Simulation summary

Within PET-OMAD-S (machine-learned potential), Y2Ga3AlN6 in Cm, no. 8 is found to have a bulk modulus of 152 GPa.

body-centered cubic tantalum was studied in optB86b-vdW, where its bulk modulus equals 205 GPa. Measurements on it find a bulk modulus of 196 GPa (bcc, single crystal, 300 K, adiabatic).

Within MACE-MPA-0 (machine-learned potential), YIn3 in Pm-3m (on the lattice of YTl3) is found to have a bulk modulus of 30 GPa.

Within SevenNet-l3i5 (machine-learned potential), Ta2TiCN2 in Cm, no. 8 is found to have a bulk modulus of 228 GPa.

HfRuSi in F-43m, no. 216 was studied in SevenNet-l3i5 (machine-learned potential), where its bulk modulus equals 112 GPa.

Ga2TeSe in P-6m2 was studied in PET-OMat-S+D3(BJ) (machine-learned potential), where its bulk modulus equals 30 GPa.

CuVS2 in P-3m1, no. 164 was studied in MACE-MPA-0 (machine-learned potential) (remark: not the ground state), where its bulk modulus equals 76 GPa.

SnSrTi2O6 in Fm-3m, no. 225 was studied in SevenNet-0 (machine-learned potential), where its bulk modulus equals 168 GPa.

PtPd2NiSi4 in Pm, no. 6 was studied in MACE-MPA-0 (machine-learned potential), where its bulk modulus equals 155 GPa.

MnFe2Pt2Co7 in Pmm2, no. 25 was studied in PET-OMat-S (machine-learned potential), where its bulk modulus equals 152 GPa.

ordered TaAs0.5P0.5 in Imm2, no. 44 was studied in MACE-MPA-0 (machine-learned potential), where its bulk modulus equals 202 GPa.

Cd2SnGeO6 in R3 was studied in SevenNet-l3i5 (machine-learned potential), where its bulk modulus equals 134 GPa.

Within GFN1-xTB (tight binding), zinc-blende AlP in F-43m is found to have a bulk modulus of 70 GPa. When it is measured, the bulk modulus is 95 GPa.

Within PBEsol, Ru2FeSn in Fm-3m, no. 225 is found to have a bulk modulus of 224 GPa.

Sr2HfZrO6 in Fm-3m (at 5 GPa) was studied in PET-OMAD-S (machine-learned potential), where its bulk modulus equals 184 GPa.

Within LDA, YSiGeNbO8 in I-4m2, no. 119 is found to have a bulk modulus of 218 GPa.

Within PBEsol, C11b niobium disilicide in I4/mmm, no. 139 is found to have a bulk modulus of 184 GPa. In experiments on NbSi2 (P6222), the bulk modulus is 191.5 GPa (single crystal, resonant ultrasound spectroscopy).

YSc3In3N7 in I4mm, no. 107 was studied in PET-OMat-S (machine-learned potential), where its bulk modulus equals 168 GPa.

Fe3CoPt4Ni4 in Pmm2, no. 25 was studied in EAM (force field), where its bulk modulus equals 189 GPa.

Ga2InSb3 in P3m1 was studied in PBEsol, where its bulk modulus equals 49 GPa.

Within PET-MAD-S 1.6 (machine-learned potential), ordered GaP0.25As0.75 in Amm2, no. 38 is found to have a bulk modulus of 66 GPa.

Within Stillinger-Weber (force field), CdHg5Te6 in Pm, no. 6 is found to have a bulk modulus of 42 GPa.

Within MACE-MPA-0 (machine-learned potential), BaSrHfSnO6 in P4/nmm is found to have a bulk modulus of 148 GPa.

cubic sodium antimonide was studied in PET-OMAD-S (machine-learned potential), where its bulk modulus equals 22 GPa.